Calculated properties

Compound & Space group & Case & Theory & Remark & Highest optical phonon frequency at Γ [cm⁻¹] & lab value \\
\hline
tetragonal lithium zinc cadmium phosphide Li$_2$ZnCdP$_2$ & P$\bar{4}$m2 & - & CHGNet 0.3.0 (machine-learned potential) & without LO-TO splitting & 305 & - \\
rhombohedral PbSnSeTe & R3m & - & PET-OMat-S (machine-learned potential) & without LO-TO splitting & 129 & - \\
CsCl-type IrAl & - & - & GGA-PBE & without LO-TO splitting & 279 & - \\
Ga3PAsSb & P3m1 & - & GGA-PBE & without LO-TO splitting & 329 & - \\
δ-titanium nitride & - & -0.75% biaxial strain in the (110) plane & GFN1-xTB (tight binding) & without LO-TO splitting & 302 & - \\
2H-WSSe & P63mc & +1% biaxial strain in the (0001) plane & PET-OMat-S+D3(BJ) (machine-learned potential) & without LO-TO splitting & 417 & WSSe (Janus 2H-type monolayer, P3m1): highest zone-centre phonon = 420 cm⁻¹ (monolayer, 298 K, Raman) \\
orthorhombic cadmium indium carbide Cd$_2$InC & Cmcm & - & MACE-MPA-0 (machine-learned potential) & without LO-TO splitting & 449 & - \\
rhombohedral scandium indium nitride Sc$_3$In$_2$N$_5$ & R$\bar{3}$m & -0.75% biaxial strain in the (0001) plane & MACE-MPA-0+D3(BJ) (machine-learned potential) & without LO-TO splitting & 578 & - \\